Calculated properties

When the (001) surface of Tl2TeCl2Br4 (C2/m) (12.1 Å film) is calculated with r2SCAN+rVV10, the electron affinity is 4.17 eV.
Experiment gives Sb2Te2Se (R-3m) a bulk modulus of 44 GPa (powder, high-pressure X-ray diffraction). When monoclinic Sb2Te2Se (Cm) is calculated with r2SCAN+D3(BJ), the bulk modulus is 30 GPa.
When a manganese-on-nickel substitution (Mn(Ni)) in tetragonal Hf4NiSi (I422) (1 in every 4 substituted) is calculated with DFT-r2SCAN (remark: doubtful: the average over energy may be far from the value at the Fermi level itself, and can even change the other way), the density of states within about 0.4 eV of the Fermi level is 0.978 states/eV per atom.
When a molybdenum-on-tungsten substitution (Mo(W)) in ε-W2C (1 in every 18 substituted) is calculated with PET-OMat-S (machine-learned potential), the substitution energy is -0.27 eV.
When BaSrIr2Rh4In8 (P2/m) is calculated with vdW-DF2, the density of states within about 0.4 eV of the Fermi level is 0.547 states/eV per atom.
We ran DFT-PBEsol on a (110) film of PbO2 (about 9 Å thick) and found that its lattice constant a is 5.041 Å, its lattice constant b is 7.978 Å, its mean distance to the nearest neighbour is 2.111 Å and its height between the outermost atoms is 8.783 Å.
We ran DFT-HSE06 on a neutral S vacancy (site 2 of 4) in MgPb6S7 (P-1) (28-atom cell, from the pure elements) (remark: doubtful: it includes the strain energy of another functional's geometry) and found that its defect formation energy is 2.23 eV.
We ran DFT-r2SCAN on an arsenic-on-carbon substitution (As(C)) (site 2 of 2) in 4H-SiC (P6_3mc) (1 in every 36 substituted) and found that its substitution energy is 4.61 eV.
We ran DFT-HSE06 on a neutral tin vacancy (V(Sn)) in orthorhombic MgSc2SnN4 (Pmm2) (32-atom cell, μi = μi(pure element)) (remark: doubtful: it includes the strain energy of another functional's geometry) and found that its defect formation energy is 7.58 eV.
When an erbium-on-chromium substitution (Er(Cr)) in hexagonal CrSi2 (1 in every 9 substituted) is calculated with v2-sregTM, the largest spin moment on one atom is 2.945 μB.
When Ru4Pt3 (I4/mmm) is calculated with r2SCAN+D3(BJ)-ATM, the density of states within about 0.4 eV of the Fermi level is 0.877 states/eV per atom.
Measurements on AgTaO3 (R3c) find a volume of 12.10 Å³/atom (diffraction). We ran DFT-PBEsol on tetragonal AgTaO3 and found that its volume is 12.0 Å³ per atom.